Computed values

| compound | symmetry | system | method | remark | result | lab value |
|---|---|---|---|---|---|---|
| Ni₂PtFe | Cmmm | - | DFT-PBEsol | - | net spin moment 1.10 μB per atom | - |
| MoTe₂ | - | two-dimensional (2D) nanosheet, -1% biaxial strain in its plane | DFT-HSE06 | - | EA 3.50 eV | - |
| PtCoFe | C2/m | +2% biaxial strain in the (100) plane | DFT-PBEsol | - | density of states N(E) averaged over approximately EF ± 0.2 eV 0.953 states/eV per atom; DOS spin polarization near EF -64.36 %; maximum local spin moment 2.769 Bohr magnetons; direction-averaged in-plane stress σip (positive for tension) 7.440 GPa | - |
| Hf7ZrC8 | C2/m | - | PET-OMat-S (machine-learned potential) | - | atomic volume 12.6 Å3/atom | - |
| HfZrC2 | R-3m | +5.4% shear strain between [0001] and [1-100] | DFT-PBEsol | - | mean NN distance 2.286 angstrom; minimum first-shell distance around Zr 2.298 angstrom; distance from zirconium to the furthest atom in its first coordination sphere 2.393 angstrom | - |
| Ga3V3N8 | P-6 | +0.8% uniaxial strain along [11-20] | DFT-r2SCAN | - | strain energy 0.331 meV per atom; uniaxial stress (+ tensile, − compressive) 1.028 GPa | - |
| ZrTi3Si2Ge2 | Pm | - | DFT-PBE | - | formation energy -0.71 eV/atom | - |
| PbZrBa₂O₆ | I4/m | - | MACE-MPA-0 (machine-learned potential) | without LO-TO splitting | highest Γ-point phonon frequency 690 cm⁻¹ | - |
| AuTe₂I | Pmma | -2.4% uniaxial strain along [010], other dimensions held | DFT-r2SCAN | doubtful | density of states N(E) averaged over approximately EF ± 0.2 eV 0.076 states/eV per atom | - |
| NaCl-type BiSc | - | - | rev-vdW-DF2 | - | atomic volume 27.6 Å3/atom | - |
| PbCd₂SSe₂ | I4̄m2 | - | SevenNet-l3i5 (machine-learned potential) | - | lowest zone-center optical phonon frequency (negative if imaginary) 24.74 cm⁻¹ | - |
| SnGeSb₂Te₅ | P1 | - | DFT-r2SCAN | - | theoretical electronic band gap 0.00 eV | - |
| ordered Sn₀.₅Ge₀.₅O | P4/nmm | - | vdW-DF-cx | doubtful: it includes the strain energy of another functional's geometry | formation energy -1.33 eV/atom | - |
| CrReS₄ | P6̄m2 | - | DFT (LDA) | - | density of states N(E) averaged over approximately EF ± 0.2 eV 0.614 states/eV per atom | - |
| ordered Na₀.₇₅Li₀.₂₅I | P4̄3m | - | PET-OMAD-S (machine-learned potential) | - | GH 2.10 GPa; isotropic Young's modulus in the Voigt–Reuss–Hill (VRH) scheme 5.91 GPa; elastic modulus C11 12.89 GPa; elastic modulus C12 9.96 GPa; elastic modulus C44 2.67 GPa | - |
| Mg5S3SeTe | Imm2 | - | PET-OMat-S+D3(BJ) (machine-learned potential) | - | lowest zone-center optical phonon frequency (negative if imaginary) 40.74 cm⁻¹ | - |
| L12 Zn₃Ti | - | - | DFT-PBEsol | - | density of states N(E) averaged over approximately EF ± 0.2 eV 0.769 states/eV per atom; mean Fermi speed 3.656 10⁵ m/s | - |
| GaInLu₂O₆ | P6̄m2 | - | DFT-PBEsol | without LO-TO splitting | highest Γ-point phonon frequency 686 cm⁻¹ | - |
| Co₈NbTaTi₂ | R3m | +4.5% uniaxial strain along [11-20], other dimensions held | DFT-r2SCAN | - | density of states N(E) averaged over approximately EF ± 0.4 eV 1.378 states/eV per atom | - |
| Al₂LuLaO₆ | I4̄2m | - | DFT-PBEsol | - | unit-cell edge length a 5.230 angstrom; unit-cell parameter c 7.504 angstrom; density ρ 7.505 g/cm³; mean NN distance 1.983 angstrom; minimum first-shell distance around Lu 2.256 angstrom; distance from lutetium to the furthest atom in its first coordination sphere 2.256 angstrom | - |
| Y3ScCu4 | Im-3m | +3% biaxial strain in the (001) plane | DFT-PBEsol | doubtful: the k-mesh, or the interpolation on it, may be too coarse | density of states N(E) averaged over approximately EF ± 0.2 eV 0.664 states/eV per atom | - |
| BaLaBiCl8 | C2 | +1% uniaxial strain along [010] | PET-OMat-S+D3(BJ) (machine-learned potential) | - | strain energy 0.516 meV per atom; uniaxial stress (+ tensile, − compressive) 0.631 GPa | - |
| Zn4SnSiO8 | I-4 | - | rigid-ion Morse (force field) | - | atomic volume 12.4 Å3/atom | - |
| Zn₃Rb₂GeAs₄ | C222 | - | DFT-PBE | - | atomic volume 25.8 Å3/atom | - |
| CsPbBr2I | Amm2 | +1.5% uniaxial strain along [100] | DFT-PBEsol | - | hole eff. mass (directional harmonic avg.) 0.172 m0; strain energy 0.981 meV per atom; uniaxial stress (+ tensile, − compressive) 0.500 GPa | - |
| WMoSiN | Pmm2 | +2% uniaxial strain along [010] | DFT-r2SCAN | - | density of states N(E) averaged over approximately EF ± 0.2 eV 0.396 states/eV per atom; mean Fermi speed 3.875 10⁵ m/s | - |
| bromellite (BeO) | - | -1.6% uniaxial strain along [0001] | Tersoff (force field) | - | strain energy 2.926 meV per atom; uniaxial stress (+ tensile, − compressive) -7.937 GPa | - |
| InBP₂ | P4̄m2 | - | DFT-PBE | without LO-TO splitting | highest Γ-point phonon frequency 630 cm⁻¹ | - |
| GeZrO₄ | P4̄m2 | - | DFT-PBE | - | formation energy -2.29 eV/atom | - |
| ordered ZnS₀.₂₅Se₀.₇₅ | Cc | - | HSE06@PBE | - | theoretical electronic band gap 2.45 eV | - |
| Cd₂MgSeTe₂ | Cm | - | MACE-MPA-0+D3(BJ) (machine-learned potential) | - | B0 42 GPa | - |
| rutile-type SiO₂ | - | - | DFT (LDA) | - | atomic volume 7.6 Å3/atom | volume 7.75 Å³/atom (diffraction) |